According to HSE06 hybrid DFT, SrRuSi3 (I4mm) has a calculated band gap of 0.0 eV.
At the GGA-PBEsol level, Mg3Pb3Se5Te (P3m1, #156) (constrained to the Cd3Mg3Se5Te lattice) (remark: without LO-TO splitting) shows a top optical phonon of 332 cm⁻¹.
In the lab, unstrained LaScO3 (Pnma) shows a volume of 13.31 Å³/atom (diffraction). According to r2SCAN meta-GGA, orthorhombic lanthanum scandium oxide (biaxial ε∥ = +1.6%, (001) plane) has a volume of 14 Å³ per atom.
At the GGA-PBEsol level, Au2CuTa4 (Cmmm, #65) shows a bulk modulus of 217 GPa.